Simulation summary

Formula & Space group & Case & expt. & Functional & Volume [Å³ per atom] \\
\hline
hcp Ti & - & -2.4% biaxial strain in the (10-10) plane & unstrained Ti (P63/mmc): volume 17.66 Å³/atom (diffraction) & DFT (PBEsol) & 16.3 \\
monoclinic Pb6SeTe5 & C2/m, No. 12 & - & - & DFT (PBEsol) & 32.6 \\
fluorite-type CoSi2 & Fm-3m, No. 225 & +3% biaxial strain in the (110) plane & unstrained CoSi2 (Fm-3m): volume 12.87 Å³/atom (diffraction) & CHGNet 0.3.0 (machine-learned potential) & 13.1 \\
tetragonal HfPt6Ga & P4/mmm, No. 123 & - & - & rev-vdW-DF2 & 15.7 \\
orthorhombic Ag3NbSe2Te2 & Cmm2, No. 35 & - & - & DFT (PBEsol) & 29.5 \\
monoclinic Ni2Ge3O8 & C2/m, No. 12 & - & - & DFT (r2SCAN) & 10.2 \\
CaIrO3-type MgSiO3 & - & - & MgSiO3 (Pbca): volume 10.42 Å³/atom (diffraction) & revPBE0 & 8.2 \\
trigonal CaZn2S2Te & P3m1, No. 156 & - & - & DFT (PBEsol) & 25.6 \\
RhSb & P213 & - & RhSb (Pnma): volume 18.23 Å³/atom (diffraction) & hybrid DFT (HSE06) & 18.2 \\
B2 PdIn & - & +1% biaxial strain in the (111) plane & - & PET-MAD-S 1.6 (machine-learned potential) & 17.8 \\
monoclinic Na6Al2AsP3 & Cm, No. 8 & - & - & DFT (r2SCAN) & 22.7 \\
rhombohedral double perovskite Ba2BiSbO6 & - & - & volume 15.66 Å³/atom (diffraction) & SevenNet-0 (machine-learned potential) & 16.3 \\
In2Ga4PAs5 & P3m1 & - & - & r2SCAN+SOC & 24.2 \\
tetragonal TaPd & P4/nmm, No. 129 & - & - & HSE12s & 16.3 \\
orthorhombic TiNiPd2 & F222, No. 22 & - & - & PET-OMat-S (machine-learned potential) & 14.1 \\
HfRhPdZn & I-4m2 & - & - & DFT-LDA & 14.8 \\
CsRbS & R-3m & - & - & PET-OMAD-S (machine-learned potential) & 40.3 \\
monoclinic Cu2CdSiS2Te2 & C2, No. 5 & - & - & DFT (PBEsol) & 22.6 \\
Co2Sn2Si & P-3m1 & - & - & HISS & 16.0 \\
cubic VCu & Pm-3m, No. 221 & - & - & HISS & 12.8 \\
orthorhombic Ga3B2Sb5 & Imm2, No. 44 & - & - & PET-MAD-S 1.6+D3(BJ) (machine-learned potential) & 23.7 \\
trigonal Al2BAs3 & P3m1, No. 156 & at 3 GPa & - & DFT (PBEsol) & 19.2 \\
rhombohedral AlB4Sb5 & R3m, No. 160 & - & - & TM & 19.5 \\
tetragonal AgZnVO4 & I-4, No. 82 & -0.8% biaxial strain in the (100) plane & - & HISS & 15.4 \\